First-principles data

- Ba2PbSnO6 (barium lead tin oxide) (space group C2/m, no. 12): DFT (PBE) electron effective mass 0.67 m_e
- AlBAs2 (space group I212121, no. 24), -3% [001] uniaxial strain, lateral dimensions fixed: DFT (r2SCAN) hole mass (harmonic mean over directions) 0.254 m_e, energy relative to the unstrained cell 7.824 meV/atom, uniaxial stress, positive in tension -4.648 GPa
- Ruddlesden-Popper dibarium stannate (space group I4/mmm, no. 139), under biaxial strain of +3% in the (110) plane, other dimensions fixed: BLYP computed smallest direct gap 1.741 eV
- Y-Pd-In-Sn compound Y2PdInSn4 (space group P4/mmm, no. 123): DFT (PBEsol) lattice constant a 4.594 Å, lattice constant c 8.639 Å, density 7.959 g/cm³, mean distance to the nearest neighbour 3.108 Å
- La2PbHfO6 (lanthanum lead hafnium oxide) (space group R-3, no. 148): HSEsol computed band gap 3.55 eV
- In3BN4 (space group P3m1, no. 156): LAK electron effective mass 0.08 m_e
- orthorhombic perovskite barium metatitanate, under biaxial strain of +1.5% in the (001) plane, other dimensions fixed: hybrid DFT (HSE06) computed smallest direct gap 4.440 eV [lab value: unstrained BaTiO3 (P4mm): smallest direct gap = 3.05 eV (298 K, optical absorption)]
- SnZrS2Se2, 2D form: hybrid DFT (HSE06) electron affinity 6.16 eV
- RuO2 (space group Pa-3): GFN1-xTB (tight binding) volume 9.7 Å³/atom [lab value: RuO2 (P42/mnm): volume = 10.45 Å³/atom (diffraction)]
- AuAg2Sn3 (space group Fmm2), -1% uniaxial strain along [100]: PBE+D3(BJ) density of states within about 0.2 eV of the Fermi level 0.349 states/eV per atom, energy relative to the unstrained cell 0.641 meV/atom, uniaxial stress, positive in tension -0.920 GPa
- W4Cr3 (space group C2/m): MACE-MPA-0 (machine-learned potential) formation energy 0.10 eV/atom
- In4PAs3 (space group Cm, no. 8): GFN1-xTB (tight binding) volume 27.6 Å³/atom
- orthorhombic iron tetraboride, at p = 10 GPa: RPBE volume 7.0 Å³/atom [lab value: FeB4 (Pnnm) at ambient pressure: volume = 7.28 Å³/atom (diffraction)]
- HfSnO4 (hafnium tin oxide) (space group R-3m, no. 166): DFT (r2SCAN) (remark: doubtful: it includes the strain energy of another functional's geometry) formation energy -2.76 eV/atom
- Ga2AlN3 (gallium aluminum nitride) (space group R3, no. 146), ε_biax = +1.2% in the (0001) plane: DFT (PBE) (remark: without LO-TO splitting) highest zone-center phonon 667 cm-1
- W3Mo2 (space group C2/m): LAK density of states within about 0.2 eV of the Fermi level 0.428 states/eV per atom